DFT results

Task: estimate the revTPSS result for a sheet of GeSb2Te4.
Answer: heat of formation -0.10 eV/atom

Q: What does r²SCAN+D3(BJ) give for InB4N3As2 in Cm?
A: The directionally averaged hole effective mass (harmonic mean) is 0.530 m_e.

Task: estimate the GGA-PBEsol result for hexagonal ordered YIn$_{0.5}$Ga$_{0.5}$O$_3$ in P$\bar{6}$m2, #187 (under biaxial strain of +3% in the (0001) plane, other dimensions fixed) (remark: doubtful).
Answer: E$_{strain}$ 24.09 meV per atom

Q: What does AM05 give for monoclinic SnSi$_5$Ge$_6$ in C2, #5 (+1% strain applied along the [010] axis)?
A: The mean atomic volume is 22.7 A^3/atom.

Q: What does r²SCAN give for cubic Laves phase W$_2$Hf?
A: The mean atomic volume is 18.2 A^3/atom.
In the lab, it shows a volume of 18.23 Å³/atom (diffraction).

Task: estimate the DFT-LDA result for a sheet of MoSe2.
Answer: EA 3.95 eV

Q: What does r²SCAN+D3(BJ)-ATM give for monoclinic ordered ScGa$_{0.5}$Al$_{0.5}$O$_3$ in Cm, #8 (-1% strain applied along the [010] axis)?
A: The mean atomic volume is 10.8 A^3/atom.

Q: What does revPBE give for ZrO2 in P42/nmc (-3.6% biaxial strain in the (110) plane)?
A: The calculated smallest valence-to-conduction band gap at the same k-point is 3.851 eV.
In experiments on ZrO2 (tetragonal, P42/nmc), the smallest direct gap is 5.87 eV (film, nanostructure, 5 nm layers in Al2O3 nanolaminate, Al2O3 absorption subtracted, optical transmission and reflection).

Q: What does TPSS give for SiC3 in P-4m2 (+4.5% biaxial strain in the (001) plane)?
A: The calculated smallest valence-to-conduction band gap at the same k-point is 1.738 eV.

Task: estimate the rigid-ion Morse (force field) result for rhombohedral CaSnO$_3$ (calcium stannate) in R3m, #160 (at 4 gigapascals) (remark: doubtful).
Answer: mean atomic volume 12.6 A^3/atom
Experimentally, CaSnO3 (Pm-3m) at ambient pressure has a volume of 10.97 Å³/atom (diffraction).

Q: What does PET-MAD-S 1.6+D3(BJ) (machine-learned potential) give for rhombohedral ordered In$_{0.4}$Al$_{0.6}$N in R3m, #160 (+1% isotropic strain within the (0001) plane)?
A: The mean atomic volume is 12.5 A^3/atom.

Q: What does GGA-PBE give for hexagonal FeMnAs in P$\bar{6}$2m, #189 (+1.5% isotropic strain within the (10$\bar{1}$0) plane)?
A: The total magnetic moment per atom is 1.48 μ_B/atom.

Task: estimate the HSEsol result for rhombohedral ordered Ge$_{0.75}$Si$_{0.25}$ in R$\bar{3}$m, #166 (+1% isotropic strain within the (0001) plane) (remark: doubtful: the step to a band edge, which was taken from another method's bands, may not hold here).
Answer: calculated smallest valence-to-conduction band gap at the same k-point 0.690 eV

Q: What does PET-OMat-S (machine-learned potential) give for Cu3In4 in I4/mmm (+3% biaxial strain in the (100) plane)?
A: The E$_{strain}$ is 7.024 meV per atom and the direction-averaged in-plane stress σ$_{ip}$ (positive for tension) is 1.986 GPa.

Q: What does r²SCAN give for tetragonal ordered Hf$_{0.5}$Ti$_{0.5}$O$_2$ in P$\bar{4}$m2, #115 (at 6 gigapascals)?
A: The mean atomic volume is 10.1 A^3/atom.

Q: What does DFT-LDA give for tetragonal NbTiN$_2$ in P4/mmm, #123?
A: The density of states within about 0.2 eV of the Fermi energy is 0.452 states/eV per atom and the total energy with respect to the C2/m structure is 9.85 meV per atom.